First-principles data

formula & symmetry & system & functional & remark & result & measured \\
\hline
MgO & P63/mmc & (21-30) surface & DFT-r2SCAN & - & γ_surf 1.85 J/m2 & MgO (Fm-3m): mean surface energy 1 J/m² (298 K, in vacuum) \\
K2LiVO4 & #12 & - & DFT-r2SCAN & - & volume per atom 15.0 Å^3/atom & volume 15.24 Å³/atom (diffraction) \\
WB2S4 & #187 & (0001)-oriented surface & r2SCAN+rVV10 & - & γ_surf 0.12 J/m2 & - \\
Y5Cu4Zr10N20 & #12 & - & DFT-r2SCAN & the magnetic order is undecided & net magnetization 0.02 μB/atom & - \\
RbHf2TaN4 & #186 & - & DFT-r2SCAN & - & density ρ 10.66 g/cc; formation energy with respect to competing phases 118 meV per atom; cohesive energy (E_coh) 6.47 eV atom⁻¹; D(E_F) 0.15 per eV per atom & - \\
potassium graphite (KC8) & - & - & r2SCAN+rVV10 & - & density ρ 2.02 g/cc; formation energy with respect to competing phases -11 meV per atom; cohesive energy (E_coh) 7.00 eV atom⁻¹; D(E_F) 0.20 per eV per atom & - \\
Ra2MgH2O2 & #139 & - & DFT-HSE06 & - & formation energy per atom -1.64 eV atom⁻¹ & - \\
WReB4 & #51 & (011)-oriented surface & DFT-r2SCAN & - & workfunction 4.47 eV & - \\
Mg11V10O21 & P-3m1 & (0001) surface & DFT-r2SCAN & may be polar & γ_surf 2.11 J/m2 & - \\
Li3Nb2VO6 & #63 & - & DFT-HSE06 & - & computed VBM–CBM gap 1.89 eV & - \\
BaLuHO2 & Imma & - & HSEsol & - & formation energy per atom -2.57 eV atom⁻¹ & - \\
La2SnSb2Te3 & #129 & (001)-oriented surface, slab: large & the study of adsorption in BEEF-vdW (on RPBE's structures) & - & Bayesian error estimate σ for the adsorption energy of oxygen (BEEF-vdW) 0.45 eV & - \\
La5Tl2 & #15 & - & DFT-r2SCAN & - & density ρ 7.77 g/cc; formation energy with respect to competing phases 36 meV per atom; cohesive energy (E_coh) 3.73 eV atom⁻¹; D(E_F) 1.07 per eV per atom & - \\
Li15Al16O32 & #166 & - & DFT-r2SCAN & - & computed VBM–CBM gap 0.00 eV & - \\
Mg3In2AlP3Se2S & #26 & - & DFT-HSE06 & - & p-type Fermi surface complexity factor calculated with the HSE06 hybrid functional 3.1; smallest principal hole effective mass (HSE06) 0.23 m0; smallest HSE06-calculated vertical energy distance from the hole band to the next band near the VB edge 0.13 eV; assured HSE06 complexity factor for holes 3.1; assured valence-band density of states effective mass at the HSE06 level 1.16 m0 & - \\
TiS5 & Cmcm & (010) surface & r2SCAN+rVV10 & - & VBM depth below vacuum 5.45 eV & - \\
ScCu4Au & #216 & - & DFT-r2SCAN & - & H adsorption energy (r2SCAN) -0.49 eV & - \\
ordered Sb2Te0.5Se2.5 & #31 & - & r2SCAN+rVV10 & - & net magnetization 0.00 μB/atom & - \\
La2ThHfO7 & #63 & - & DFT-HSE06 & - & computed minimum direct band gap 5.17 eV & - \\
AgCu3I4 & #215 & H interstitial defect & r2SCAN, against HSE06's band edges & - & donor CTL below the CB minimum 2.42 eV; acceptor transition level relative to the valence band maximum 1.11 eV; depth of the defect's deepest level from the nearer band edge 1.11 eV; H⁺ interstitial formation energy at the valence band edge 1.39 eV & - \\
Na26YNb7O32 & P1 & element: Na & DFT-r2SCAN & - & binding energy of the most weakly bound Na atom 1.37 eV; extraction voltage of the most weakly bound Na atom 1.37 V; V(pristine) − V(with one vacancy) for the most weakly bound Na atom 12.2 Å3; change in total magnetization of the cell upon extraction of one sodium atom 1 Bohr magnetons; V_onset for Na extraction 1.37 V & - \\
K8Gd8O13N3H3 & #166 & - & DFT-r2SCAN & - & volume per atom 15.7 Å^3/atom & - \\
Ag3ScSb2S6 & #148 & Pd substituting for Ag & r2SCAN, against HSE06's band edges & - & acceptor transition level relative to the valence band maximum 0.39 eV; depth of the defect's deepest level from the nearer band edge 0.39 eV; defect luminescence band maximum 1.45 eV; classical capture barrier 2.17 eV & - \\
SrRuO4 & #88 & - & DFT-r2SCAN & - & density ρ 4.80 g/cc; formation energy with respect to competing phases -2 meV per atom; cohesive energy (E_coh) 5.05 eV atom⁻¹ & - \\